Compound & Space group & System & Method & Remark & Volume [Å³ per atom] & observed \\
\hline
V5Pt & P-1 & - & DFT-HSE06 & - & 13 & - \\
MoSeTe & No. 160 & (0001) in-plane biaxial strain of +3% & vdW-DF-cx & - & 23 & - \\
Ag$_2$SiTeO$_6$ & No. 146 & - & DFT-HSE06 & - & 12 & - \\
MgSnS$_2$ & No. 156 & - & BEEF-vdW & - & 26 & - \\
AlSeCl7 & P1 & at 4 GPa & MACE-MPA-0+D3(BJ) (machine-learned potential) & - & 23 & AlSeCl7 (P1) at ambient pressure: volume 28.02 Å³/atom (diffraction) \\
BaZn$_2$BiP & No. 22 & - & MACE-MPA-0 (machine-learned potential) & doubtful & 25 & - \\
ordered Mo$_{0.5}$W$_{0.5}$V$_4$ & No. 2 & - & DFT-HSE06 & - & 14 & - \\
Ba$_4$ZnAu & No. 123 & - & vdW-DF3-opt1 & - & 41 & - \\
Ca$_2$LaTaO$_6$ & No. 148 & - & GAM & - & 15 & - \\
Ti$_4$ZnInO$_2$ & No. 187 & (10$\bar{1}$0) in-plane biaxial strain of -2.4% & DFT-PBEsol & - & 13 & - \\
Ir$_3$Ru & No. 44 & - & vdW-DF-C09 & - & 14 & - \\
HfTaPt10 & C2/m & -3% biaxial strain in the (001) plane & CHGNet 0.3.0 (machine-learned potential) & - & 16 & - \\